Calculations on TiIrRuGe (space group I-4m2) with GGA-PBEsol (remark: without LO-TO splitting) yield a maximum zone-center phonon frequency (no LO-TO splitting) of 258 cm-1.

With HSE, we obtain for AgNi₂Cu₃ (space group #191) a modulus of rigidity (Hill average) of 56.08 GPa, a VRH Young's modulus of 146.2 GPa, an elastic stiffness coefficient c11 of 199.0 GPa, an elastic stiffness coefficient c12 of 95.22 GPa, an elastic stiffness coefficient c13 of 68.83 GPa and an elastic stiffness coefficient c33 of 249.9 GPa.

With HSE, we obtain for AsNO (space group #24) (keeping the PNO lattice) a calculated band gap Eg of 4.26 eV.

Calculations on Ni3O8 (space group R-3) with GGA-PBEsol (remark: not the ground state) yield a magnetic moment of 0.33 μ_B/atom.

Calculations on Ti4Al3 (space group P6/mmm) (+1.5% shear strain between [1-100] and [0001]) with r²SCAN yield a density of states within about 0.2 eV of the Fermi energy of 0.534 states/eV per atom, a ΔE vs. the undeformed cell of 1.103 meV atom⁻¹ and a shear stress of 1.452 GPa.

With DFT-LDA, we obtain for HfPtO₄ (space group #109) a hole effective mass (harmonic mean over directions) of 1.525 m_e.

Calculations on ordered GaP₀.₇₅As₀.₂₅ (space group #166) (keeping the In₄P₃As lattice) with r²SCAN yield a lowest ω_opt(Γ) (< 0 if imaginary) of -120.6 cm-1.

In the lab, Ga0.6Al0.4N (alloy, wurtzite, P63mc) shows a band gap of 4.22 eV (film, 295 K, optical transmission). With HSE, we obtain for ordered Ga₀.₆Al₀.₄N (space group #119) a calculated minimum direct band gap of 3.804 eV.

With r2SCAN+D3(BJ), we obtain for HfZr2Se3S3 (space group P1) a calculated band gap Eg of 0.91 eV.

With HSE, we obtain for LiBiOSe (space group #129) ((001)-plane biaxial strain: -0.75%) a calculated band gap Eg of 1.99 eV.

Calculations on Sn₂GeSi₂C (space group #8) with r2SCAN+D3(BJ)-ATM yield a calculated band gap Eg of 0.00 eV.

With BEEF-vdW, we obtain for L11 PdAg (space group R-3m) an E_f of -0.08 eV/atom.

Calculations on LaHTeSe (space group #6) with HSE06+D3 yield a mass density of 5.323 g/cc, a mean nearest-neighbour (NN) spacing of 2.294 Å, a cell parameter a of 6.031 Å, a b of 4.730 Å, a c-axis lattice parameter of 7.583 Å and a lattice angle β of the conventional cell of 92.02 degrees.

With SevenNet-0 (machine-learned potential), we obtain for LaY₂Cu (space group #123) a compression modulus of 47 GPa.

Calculations on KGaH₄ (space group #216) with GGA-PBEsol yield a static dielectric constant κ of 6.6.

Calculations on Sn₃MgO₄ (space group #38) with rVV10 yield a mean atomic volume of 18.5 Å³ per atom.

Calculations on Pt3Cu2 (space group P-3m1) with SevenNet-l3i5 (machine-learned potential) yield a mean atomic volume of 14.3 Å³ per atom.

With PET-MAD-S 1.6 (machine-learned potential), we obtain for D022 TaPd3 (space group I4/mmm) (+3.6% uniaxial strain along [100]) a ΔE vs. the undeformed cell of 8.123 meV atom⁻¹ and a σ (uniaxial, tension positive) of 4.843 GPa.

Calculations on Ca₂CuIn (space group #123) with HSEsol yield a calculated band gap Eg of 0.00 eV.

Calculations on LaAu₂In₂ (space group #139) with HSE yield a density of states within about 0.2 eV of the Fermi energy of 0.454 states/eV per atom.

With r²SCAN, we obtain for Nb₃Al₅ (space group #65) an intrinsic resistivity at 300 K of 25.0 μΩ·cm.

With GGA-PBEsol, we obtain for BaCd₂ (space group #191) an elastic stiffness coefficient c33 of 18.17 GPa, an elastic stiffness coefficient c44 of 12.39 GPa, a Poisson's ratio (Hill) of 0.303, an isotropic aggregate VP of 2.473 km/s, a vt (polycrystal) of 1.314 km/s and a ΘD (elastic) of 139.9 K.

Calculations on NaLiAg₂HfS₄ (space group #111) ((001)-plane biaxial strain: +2%) with HSE yield a calculated minimum direct band gap of 3.660 eV.

With GGA-PBEsol, we obtain for YNi₂Al₃ (space group #191) (remark: without LO-TO splitting) a maximum zone-center phonon frequency (no LO-TO splitting) of 495 cm-1.

Calculations on L21 HfNi₂Ga with DFT-LDA yield a density of states within about 0.2 eV of the Fermi energy of 0.683 states/eV per atom and a mean carrier speed at the Fermi energy of 3.643 10⁵ m/s.

With r2SCAN+SOC, we obtain for SrAg2Ge2 (space group I4/mmm) (on the lattice of SrNi2Ge2) a calculated band gap Eg of 0.00 eV.

With GGA-PBEsol, we obtain for Y₃PdAg₂ (space group #164) (keeping the Y₃PdZn₂ lattice) a lowest ω_opt(Γ) (< 0 if imaginary) of 46.60 cm-1.

With r²SCAN, we obtain for CsH2N (space group Cm) (+2% biaxial strain in the (100) plane) a lowest ω_opt(Γ) (< 0 if imaginary) of 45.45 cm-1, a mean clamped-ion dielectric constant of 2.656 and a static refractive index n(0) averaged over directions of 1.630.

Calculations on InGa₆P₇ (space group #160) (at a pressure of 4 GPa) with GGA-PBEsol yield a calculated minimum direct band gap of 1.199 eV.

With HSE, we obtain for GaAlNP (space group P-4m2) a modulus of rigidity (Hill average) of 74.45 GPa, a VRH Young's modulus of 187.2 GPa, an elastic stiffness coefficient c11 of 249.4 GPa, an elastic stiffness coefficient c12 of 45.44 GPa, an elastic stiffness coefficient c13 of 96.51 GPa and an elastic stiffness coefficient c33 of 180.9 GPa.

Calculations on Mg2ScPd3 (space group P4/mmm) (+3% uniaxial strain along [110], other dimensions held) with r²SCAN yield a density of states within about 0.2 eV of the Fermi energy of 0.453 states/eV per atom, a ΔE vs. the undeformed cell of 7.906 meV atom⁻¹ and a σ (uniaxial, tension positive) of 4.914 GPa.

Calculations on CaC2-type YC₂ (-1% [110] uniaxial strain) with GGA-PBEsol yield a lowest ω_opt(Γ) (< 0 if imaginary) of 334.2 cm-1.